Simulation summary

SnGeSiN4 [Pm, monoclinic] (-1% isotropic strain within the (001) plane) was studied in DFT-PBE, where its lattice constant a equals 8.123 Å, its lattice constant b equals 3.114 Å, its lattice constant c equals 8.295 Å, its density equals 4.969 g/cm³, its mean distance to the nearest neighbour equals 1.822 Å and its shortest distance from Sn to its first shell of neighbours equals 1.991 Å.

Within HSE03, SnSi7 [Pm, monoclinic] (biaxially strained by +1.5% in the (100) plane, cell otherwise fixed) is found to have a theoretical band gap of 0.40 eV.

Within PET-MAD-S 1.6+D3(BJ) (machine-learned potential), In3As2P [P3m1, trigonal] is found to have a bulk modulus of 61 GPa.

Sn2Cu3Ni3 [R3m, rhombohedral] (at 6 gigapascals) was studied in DFT-r2SCAN, where its volume equals 12.8 Å³ per atom.

FeB3C [P21/c] was studied in DFT-PBE, where its largest spin moment on one atom equals 0.000 μB.

LiAsO3 [R3m, rhombohedral] was studied in PBE0@PBE, where its theoretical band gap equals 3.15 eV.

TaGaBa4O8 [C2/m, monoclinic] (uniaxially strained by +1.2% along [100]) was studied in HSE06@PBE, where its theoretical band gap equals 4.96 eV.

When InNaTe2 (I4/mcm) at ambient pressure is measured, the volume is 31.53 Å³/atom (diffraction). InNaTe2 [I4/mcm, tetragonal] (at 0.5 gigapascals) was studied in MACE-MPA-0 (machine-learned potential), where its volume equals 31.7 Å³ per atom.